{"compound": "YSc3In2N6", "space_group": "P3m1, #156", "method": "evGW0@PBEsol", "calculated band gap [eV]": 1.57}
{"compound": "SrPtAs2O8", "space_group": "C2/m", "system": "on the lattice of BaPtAs2O8", "method": "DFT (r2SCAN)", "remark": "doubtful: two programs disagree under PBEsol", "mean distance to the nearest neighbour [Å]": 1.804}
{"compound": "K2CdSnS4", "space_group": "C2, #5", "system": "+0.8% uniaxial strain parallel to [010]", "method": "DFT-PBEsol", "remark": "without LO-TO splitting", "highest zone-center phonon [cm⁻¹]": 345}
{"compound": "AgZnVSO3", "space_group": "P1, #1", "method": "DFT-PBEsol", "formation energy [eV per atom]": -1.38}
{"compound": "GaAl5N6", "space_group": "P31m", "method": "DFT (r2SCAN)", "electron effective mass [electron masses]": 0.30}
{"compound": "OsPdSb", "space_group": "F-43m", "method": "PET-OMat-S (machine-learned potential)", "bulk modulus [GPa]": 170}
{"compound": "SrV2O6", "space_group": "C2/m", "system": "at 2 GPa", "experimental value": "SrV2O6 (Pnma) at ambient pressure: volume 12.49 Å³/atom (diffraction)", "method": "rev-vdW-DF2", "volume [Å³ per atom]": 12.8}
{"compound": "TaV2Mo5", "space_group": "I4/mmm, #139", "system": "using the TaNb2Mo5 cell parameters", "method": "rMS-RPBEl", "density of states within about 0.2 eV of the Fermi level [states/eV per atom]": 0.579}
{"compound": "In6PAs4Sb", "space_group": "P3m1", "method": "rSCAN", "formation energy [eV per atom]": -0.33}
{"compound": "tetragonal AgInSe2", "system": "-3% uniaxial strain parallel to [110]", "method": "PET-OMAD-S (machine-learned potential)", "energy relative to the unstrained cell [meV/atom]": 3.131, "uniaxial stress, positive in tension [GPa]": -1.178}
{"compound": "LuH2Cl", "space_group": "R-3m", "system": "on the lattice of LuH2Br", "method": "r²SCAN+D3(BJ)", "lowest optical phonon at the zone centre (negative if imaginary) [cm⁻¹]": 48.83}
{"compound": "Ag2InGaGeO6", "space_group": "C2, #5", "method": "hybrid DFT (HSE06)", "calculated band gap [eV]": 2.18}
{"compound": "CdZn3S3Te", "space_group": "Cm", "method": "hybrid DFT (HSE06)", "remark": "without LO-TO splitting", "highest zone-center phonon [cm⁻¹]": 301}
{"compound": "LuCuSi", "space_group": "P63mc, #186", "method": "DFT (r2SCAN)", "lattice constant a [Å]": 4.110, "lattice constant c [Å]": 7.013, "density [g/cm³]": 8.629, "mean distance to the nearest neighbour [Å]": 2.543, "shortest distance from Si to its first shell of neighbours [Å]": 2.401, "longest distance from Si to its first shell of neighbours [Å]": 2.401}
{"compound": "YCo2SiSb", "space_group": "I4mm", "method": "r²SCAN+rVV10", "magnetic moment [μB per atom]": 0.29}
{"compound": "nitratine (NaNO3)", "space_group": "R-3c, #167", "method": "hybrid DFT (HSE06)", "calculated band gap [eV]": 5.10}
{"compound": "Ta3P5", "space_group": "Cmcm, #63", "system": "(010)-plane biaxial strain: +1.5%", "method": "DFT (r2SCAN)", "remark": "without LO-TO splitting", "highest zone-center phonon [cm⁻¹]": 416}
{"compound": "Sc3GeSe2", "space_group": "Immm, #71", "system": "-1.5% uniaxial strain parallel to [100]", "method": "MACE-MPA-0 (machine-learned potential)", "volume [Å³ per atom]": 20.5}
{"compound": "Mg3ZnSe2Te2", "space_group": "R3m, #160", "method": "PET-OMat-S+D3(BJ) (machine-learned potential)", "remark": "without LO-TO splitting", "highest zone-center phonon [cm⁻¹]": 319}
{"compound": "Sc4GaN5", "space_group": "Immm, #71", "method": "DFT-PBEsol", "lowest optical phonon at the zone centre (negative if imaginary) [cm⁻¹]": 91.67}
{"compound": "RbCdYBr5Cl", "space_group": "P1, #1", "system": "-1% uniaxial strain parallel to [001]", "method": "DFT (r2SCAN)", "lowest optical phonon at the zone centre (negative if imaginary) [cm⁻¹]": 32.13, "mean electronic relative permittivity": 2.884, "long-wavelength refractive index (mean over directions)": 1.698}
{"compound": "NiRe2O8", "space_group": "P-3m1, #164", "system": "(0001)-plane biaxial strain: +3%", "method": "r²SCAN+rVV10", "magnetic moment [μB per atom]": 0.18}
{"compound": "K2CdGeSe4", "space_group": "I-4, #82", "method": "rev-vdW-DF2", "volume [Å³ per atom]": 30.4}
{"compound": "Be2RuH6", "space_group": "Fm-3m, #225", "method": "DFT (r2SCAN)", "hole mass (harmonic mean over directions) [m_e]": 0.455}